PrV2O6(IO3) (Pbcm): calculated and measured properties

Volume: lab: 14.07 Å³/atom (100 K, diffraction) | calculated: DFT (r2SCAN) 14.31 Å³/atom